P1 Sn1 (No. 194) (NiAs-type input structure) was studied in PET-OMat-S (machine-learned potential), where its volume per atom equals 22.3 Å3/atom.

Within MACE-MPA-0 (machine-learned potential), Ru1 W1 (No. 187) is found to have a volume per atom of 15.1 Å3/atom.

Within SevenNet-0 (machine-learned potential), Ni4GeSi3 (P21/m) is found to have a volume per atom of 12.5 Å3/atom.

NaLaRu2O6 (P4/mmm) was studied in DFT-PBEsol, where its volume per atom equals 11.7 Å3/atom.

Cd2 Mn1 Te4 Zn1 (No. 8) was studied in SevenNet-0+D3(BJ) (machine-learned potential), where its volume per atom equals 31.7 Å3/atom.

Sn3Ge2Si (Cm) (-1.2% uniaxial strain along [100]) was studied in DFT-r2SCAN, where its volume per atom equals 27.9 Å3/atom.

As3 Ga4 P1 (No. 160) ((0001) in-plane biaxial strain of -0.5%) was studied in GFN1-xTB (tight binding), where its volume per atom equals 23.4 Å3/atom.

Within PET-OMat-S (machine-learned potential), beta-quartz GeO2 (at 6 GPa) is found to have a volume per atom of 15.7 Å3/atom. In the lab, GeO2 (P42/mnm) at ambient pressure shows a volume of 9.26 Å³/atom (diffraction).